First-principles data

ZrTl₄S₄ [C2/m, monoclinic], point defect O_{S} (2-fold site), on 1 of 12 sublattice sites by HSE06 => calculated widest gap near the Fermi level 1.756 eV, calculated gap between filled and empty levels 1.756 eV
TiSrF₅ [C2/c, monoclinic] by r2SCAN => calculated widest gap near the Fermi level 4.574 eV, calculated gap between filled and empty levels 1.078 eV
ZnGaInO₄ [R3m, rhombohedral], point defect Pt_{Zn}, on 1 of 4 sublattice sites by r²SCAN+rVV10 (remark: doubtful) => calculated widest gap near the Fermi level 0.681 eV [lab value: undoped ZnGaInO4 (R-3m): band gap = 3.5 eV (single crystal)]
Bi₂Ca₂Se₅ [P3̄m1, trigonal], point defect As_{Se} (next to 3 Bi), 20% As doping by LDA => calculated widest gap near the Fermi level 0.555 eV, calculated gap between filled and empty levels 0.000 eV
Cr₂Ag₂SiS₆ [C2/m, monoclinic] by HISS (remark: not the ground state) => calculated widest gap near the Fermi level 2.317 eV, calculated gap between filled and empty levels 2.317 eV, largest spin moment on one atom 2.969 μB
CdFrCl₃ [Pm3̄m, cubic], point defect Cdᵢ⁰, 40-atom supercell by PBEsol => calculated widest gap near the Fermi level 1.658 eV, calculated gap between filled and empty levels 0.000 eV
GeO₂ [Ama2, orthorhombic] by HISS => calculated widest gap near the Fermi level 6.851 eV, calculated gap between filled and empty levels 6.851 eV [lab value: GeO2 (rutile, P42/mnm): band gap = 4.68 eV]
Zn₅S₂SeTe₂ [I4̄m2, tetragonal], point defect Seᵢ⁰, 30-atom supercell by HSE06 => calculated widest gap near the Fermi level 2.177 eV, calculated gap between filled and empty levels 2.177 eV
CaTi2O4-type Al₂MgO₄ by GW (G0W0 from r²SCAN) => calculated widest gap near the Fermi level 8.241 eV, calculated gap between filled and empty levels 8.241 eV
AlScO₃ perovskite [Pnma, orthorhombic], point defect Te_{Al}, on 1 of 8 sublattice sites by TM => calculated widest gap near the Fermi level 1.612 eV, calculated gap between filled and empty levels 0.582 eV
FeSi-type RuSi [P213] by evGW0@r²SCAN => calculated widest gap near the Fermi level 0.425 eV, calculated gap between filled and empty levels 0.425 eV [lab value: band gap = 0.26 eV (electrical transport)]
In₃Sc₂YN₆ [Pmm2, orthorhombic], point defect Vac_{In}⁰ (site 3 of 3), 24-atom supercell by LDA => calculated widest gap near the Fermi level 1.355 eV, calculated gap between filled and empty levels 0.000 eV
SrCrF5 [C2/c] by HSE06 => calculated widest gap near the Fermi level 4.541 eV, calculated gap between filled and empty levels 4.541 eV, largest spin moment on one atom 2.549 μB
VMnInF₆ [P312, trigonal], neutral vanadium self-interstitial, 27-atom supercell by PBEsol => calculated widest gap near the Fermi level 0.903 eV, calculated gap between filled and empty levels 0.000 eV
MgZnS2 [Pmc21], Ga substituting for Zn, 1 in 8 by HSE06 => calculated widest gap near the Fermi level 2.606 eV, calculated gap between filled and empty levels 0.436 eV, net spin moment of the cell 0.999 μB, largest spin moment on one atom 0.313 μB
SrCaNF [R3m], Br substituting for F, 1 in 13 by AM05 => calculated widest gap near the Fermi level 1.836 eV, calculated gap between filled and empty levels 1.836 eV
Ga₂PAs [P1, triclinic], point defect Vac_{As}⁰ (site 1 of 4), 32-atom supercell by HSE06 => calculated widest gap near the Fermi level 0.804 eV, calculated gap between filled and empty levels 0.000 eV [lab value: undoped Ga2PAs (alloy, F-43m): band gap = 2.0 eV (300 K)]
CdPb₂S₂Se [P1, triclinic] by revPBE0+SOC (remark: doubtful: it relaxed to a cell whose proportions differ from the given one's by over 8%) => calculated widest gap near the Fermi level 2.243 eV, calculated gap between filled and empty levels 2.243 eV
Mg2ZrO4 [Fd-3m], neutral Mg-on-Zr antisite, 28-atom cell by HSE06 => calculated widest gap near the Fermi level 4.442 eV, calculated gap between filled and empty levels 0.872 eV, net spin moment of the cell 2 μB, largest spin moment on one atom 0.444 μB
Y4N2S2Se [C2/m], neutral Se-on-S antisite, 27-atom cell by PBEsol => calculated widest gap near the Fermi level 1.234 eV, calculated gap between filled and empty levels 1.234 eV
SiC₂N₄ [Pn3̄m, cubic] by vdW-DF-C09 => calculated widest gap near the Fermi level 4.251 eV, calculated gap between filled and empty levels 4.251 eV
Ga₂Os [Fddd, orthorhombic] by HISS+SOC => calculated widest gap near the Fermi level 1.482 eV, calculated gap between filled and empty levels 1.482 eV
Al₂PAs [P4̄m2, tetragonal], point defect Vac_{As}⁰, 32-atom supercell by PBEsol => calculated widest gap near the Fermi level 0.292 eV, calculated gap between filled and empty levels 0.000 eV
rutile HfO₂ [P4₂/mnm, tetragonal], point defect Oᵢ⁰, 24-atom supercell by HSE06 => calculated widest gap near the Fermi level 5.840 eV, calculated gap between filled and empty levels 5.840 eV [lab value: undoped HfO2 (monoclinic, P21/c): band gap = 5.7 eV]